Computed values

Within PBE+D3(BJ), SrH2 in #225 is found to have a G_VRH of 25.66 GPa, an E_Hill of 62.63 GPa, a C11 of 71.90 GPa, a C12 of 20.04 GPa, a C44 of 25.49 GPa and a Poisson's ratio νH in the Hill approximation of 0.220.
Within GGA-PBE, cubic SrCl2 is found to have a G_VRH of 13.39 GPa, an E_Hill of 35.57 GPa, a C11 of 67.77 GPa, a C12 of 17.96 GPa, a C44 of 8.60 GPa and a Poisson's ratio νH in the Hill approximation of 0.329. As measured, SrCl2 (Fm-3m) has a shear modulus of 14.69 GPa (fluorite, 300 K, Hill average from single-crystal constants, resonance), a C11 of 70.2 GPa, a C12 of 16 GPa (fluorite, single crystal, 300 K, ultrasonic), a C44 of 9.72 GPa and a Poisson's ratio of 0.313 (fluorite, single crystal, 300 K, isotropic Hill average from single-crystal elastic constants, ultrasonic pulse).
Within MACE-MPA-0 (machine-learned potential), YGaSc4N6 in #10 (1:1 superlattice) is found to have a G_VRH of 112.4 GPa, an E_Hill of 277.5 GPa, a Poisson's ratio νH in the Hill approximation of 0.234, a polycrystalline longitudinal elastic wave velocity vl of 8.097 km/s, a polycrystalline transverse sound velocity of 4.769 km/s and a Debye temperature from elastic constants of 690.5 K.
Within SevenNet-0 (machine-learned potential), Au2AlPbO4 in #187 (2:2 superlattice) is found to have a G_VRH of 28.29 GPa, an E_Hill of 79.39 GPa, a Poisson's ratio νH in the Hill approximation of 0.403, a polycrystalline longitudinal elastic wave velocity vl of 4.151 km/s, a polycrystalline transverse sound velocity of 1.673 km/s and a Debye temperature from elastic constants of 232.8 K.
Within Stillinger-Weber (force field), Zn3Cd3S2Se2Te2 in #6 (1:1 superlattice) is found to have a G_VRH of 31.22 GPa and an E_Hill of 80.57 GPa.
In6PNAs4 in #25 (1:1 superlattice) was studied in GGA-PBEsol (remark: doubtful), where its G_VRH equals 29.05 GPa, its E_Hill equals 75.65 GPa, its Poisson's ratio νH in the Hill approximation equals 0.302, its Vickers hardness (empirical model) equals 4.386 GPa, its polycrystalline longitudinal elastic wave velocity vl equals 4.249 km/s and its polycrystalline transverse sound velocity equals 2.262 km/s.
Within PET-OMat-S (machine-learned potential), TiGaAl2As4 in #115 is found to have a G_VRH of 22.34 GPa, an E_Hill of 59.88 GPa, a C11 of 103.1 GPa, a C12 of 28.53 GPa, a C13 of 51.19 GPa and a C33 of 95.27 GPa.
AlSb was studied in MS2, where its G_VRH equals 32.51 GPa, its E_Hill equals 82.07 GPa, its C11 equals 87.83 GPa, its C12 equals 42.47 GPa, its C44 equals 41.37 GPa and its Poisson's ratio νH in the Hill approximation equals 0.263. In the lab, AlSb (F-43m) shows a shear modulus of 32.5 GPa (isotropic average), a Young's modulus of 83 GPa (polycrystal, 298 K), a C11 of 89.4 GPa (cubic ZnS structure), a C12 of 44.27 GPa (single crystal, 300 K), a C44 of 40.76 GPa (single crystal, 298 K) and a Poisson's ratio of 0.33 (zincblende).
CoPtPdNi in #47 was studied in MACE-MPA-0 (machine-learned potential), where its G_VRH equals 85.82 GPa, its E_Hill equals 225.5 GPa and its largest normal-mode wavenumber at the simulation cell's Brillouin-zone center equals 213.5 cm^-1.
CuAu-I-type GaSb0.5As0.5 (1:1 superlattice) was studied in PET-MAD-S 1.6 (machine-learned potential), where its G_VRH equals 35.03 GPa, its E_Hill equals 86.94 GPa, its Poisson's ratio νH in the Hill approximation equals 0.241, its Vickers hardness (empirical model) equals 5.290 GPa, its polycrystalline longitudinal elastic wave velocity vl equals 4.354 km/s and its polycrystalline transverse sound velocity equals 2.544 km/s.
FeCoNi in #26 (2:2 superlattice) was studied in PET-OMat-S (machine-learned potential), where its G_VRH equals 65.40 GPa, its E_Hill equals 167.3 GPa, its Poisson's ratio νH in the Hill approximation equals 0.279, its polycrystalline longitudinal elastic wave velocity vl equals 4.959 km/s, its polycrystalline transverse sound velocity equals 2.744 km/s and its Debye temperature from elastic constants equals 408.6 K. In experiments on FeCoNi (alloy, Fm-3m), the shear modulus is 65 GPa (isotropic average from single-crystal sound velocities). In experiments on FeCoNi (Fm-3m), the Poisson's ratio is 0.35 (polycrystal). In experiments on FeCoNi (fcc, Fm-3m), the Young's modulus is 162.3 GPa (tensile test).
Within GFN1-xTB (tight binding), ordered GaP0.5Sb0.25As0.25 in #8 (1:1 superlattice) is found to have a G_VRH of 31.37 GPa, an E_Hill of 80.59 GPa and a largest normal-mode wavenumber at the simulation cell's Brillouin-zone center of 306.1 cm^-1.